First-principles data

With r2SCAN, we obtain for LaLiS2 (No. 166) a theoretical least direct gap of 3.15 eV.

As measured, Sn2P2Se6 (P21/c) has a band gap of 1.73 eV (single crystal) and a density of 5.056 g/cm³ (single crystal, calculated from X-ray cell). With HSE06+D3, we obtain for paraelectric Sn2P2Se6 (P21/c) a theoretical least direct gap of 1.72 eV, a density of 5.37 g/cm³ and an energy above competing phases of -3 meV/atom.

With HSE06, we obtain for H2KNaPd (No. 129) a theoretical least direct gap of 1.59 eV, a density of 3.16 g/cm³ and an energy above competing phases of 28 meV/atom.

Calculations on InGaSiS4 (I-4) with HSE06 yield a theoretical least direct gap of 2.77 eV.

Measurements on AgI (F-43m) find a band gap of 2.91 eV. Calculations on zinc blende silver(I) iodide with PBE yield a theoretical least direct gap of 1.34 eV.

Calculations on AlGeLiO4 (No. 74) with HSE06 yield a theoretical least direct gap of 5.97 eV.

Measurements on AgCuS (Cmcm) find a density of 6.33 g/cm³ (stromeyerite, calculated from X-ray cell). Measurements on AgCuS (room-temperature orthorhombic (beta), Cmc21) find a band gap of 0.9 eV (optical diffuse reflectance). With r²SCANh, we obtain for silver copper sulfide (No. 63) a theoretical least direct gap of 1.84 eV, a density of 5.82 g/cm³ and an energy above competing phases of -8 meV/atom.

With HSE06, we obtain for H6MgPd (No. 225) a theoretical least direct gap of 3.51 eV.